Formula; Space group; Case; Method; Atomic volume [Å³ per atom]; measured
ordered AlP₀.₅As₀.₅; P4̄m2; -; GFN1-xTB (tight binding); 21.4; -
Na2IBr; P4/mmm; -; PET-OMAD-S (machine-learned potential); 29.7; -
spinel Li₂MoO₄; -; -; PET-OMAD-S (machine-learned potential); 10.6; Li2MoO4 (R-3): volume 13.49 Å³/atom (150 K, diffraction)
cubic CdSe; F4̄3m; +2.4% biaxial strain in the (001) plane; PBE+D3(BJ); 28.9; unstrained CdSe (P63mc): volume 28.05 Å³/atom (diffraction)